At the HSE06 hybrid DFT level, zinc gallium selenide (P$\bar{4}$2m) (remark: without LO-TO splitting) shows a top optical phonon of 274 cm⁻¹. In experiments on ZnGa2Se4 (alloy, I-42m), the highest zone-centre phonon is 265.3 cm⁻¹ (Raman).
At the PBEsol on HSE06 bands + spin-orbit coupling level, Si4C3Ge (I-42m) (remark: doubtful) shows an electron mobility at 300 K (mean over directions) of 2496 cm²/(V s), an electron mobility at 300 K (in the basal plane) of 2771 cm²/(V s), an electron mobility at 300 K (along c) of 1948 cm²/(V s), an electron mobility at 300 K (along the stress) of 1948 cm²/(V s), an electron mobility at 300 K (across the stress, on average) of 2771 cm²/(V s) and a hole mobility at 300 K (mean over directions) of 199.7 cm²/(V s).
According to SevenNet-0 (machine-learned potential), LuN$_3$W (R3c) has an energy of formation of -1.0 eV per atom.
At the EAM (force field) level, ordered TaW$_{0.5}$Mo$_{0.5}$ (P4mm) shows an elastic constant C44 of 109.0 GPa, a Poisson's ratio (Hill average) of 0.319, a longitudinal speed of sound in a polycrystal of 4.760 km/s, a transverse speed of sound in a polycrystal of 2.457 km/s and an elastic Debye temperature of 320.0 K.